Computed values

rhombohedral LaGaO3 (R-3c) by PBEsol+SOC -> calculated band gap 3.69 eV; vs experiment: LaGaO3 (Pnma): band gap 4.4 eV